Computed values

Co3 Fe5 Mn2 (No. 123) | WC | density of states within about 0.2 eV of the Fermi level 1.003 states/eV per atom | spin polarisation near the Fermi level 1.26 % | largest spin moment on one atom 2.682 μB
Cu1 Ir1 Ni1 (No. 42) | WC | computed band gap 0.0 eV
Hf2ZrNb2N5 (Immm) | SevenNet-0 (machine-learned potential) | lowest optical phonon at the zone centre (negative if imaginary) -159.9 cm⁻¹
Al1 Ta1 (No. 123) | DFT (PBE) | volume 17 Å³/atom
Mn1 Ni9 Pt2 (No. 123) | WC | density of states within about 0.4 eV of the Fermi level 1.310 states/eV per atom | spin polarisation near the Fermi level -38.88 % | largest spin moment on one atom 3.280 μB
As4 Co1 Cr3 (No. 10) | revPBE (remark: doubtful: it includes the strain energy of another functional's geometry) | energy of formation -0.1 eV/atom
InGaS2, sheet, on the lattice of InGaSe2 | PW91 | mean electron mass 0.20 m_e
As1 Mn1 Na1 (No. 129) | DFT (PBEsol) | shear modulus (Hill average) 28.90 GPa | Young's modulus (Hill average) 70.34 GPa | largest spin moment on one atom 3.321 μB | Poisson's ratio (Hill average) 0.217 | longitudinal speed of sound in a polycrystal 4.240 km/s; vs measured: ordered moment 4 μB (tetragonal Cu2Sb-type, powder, for Mn, neutron diffraction)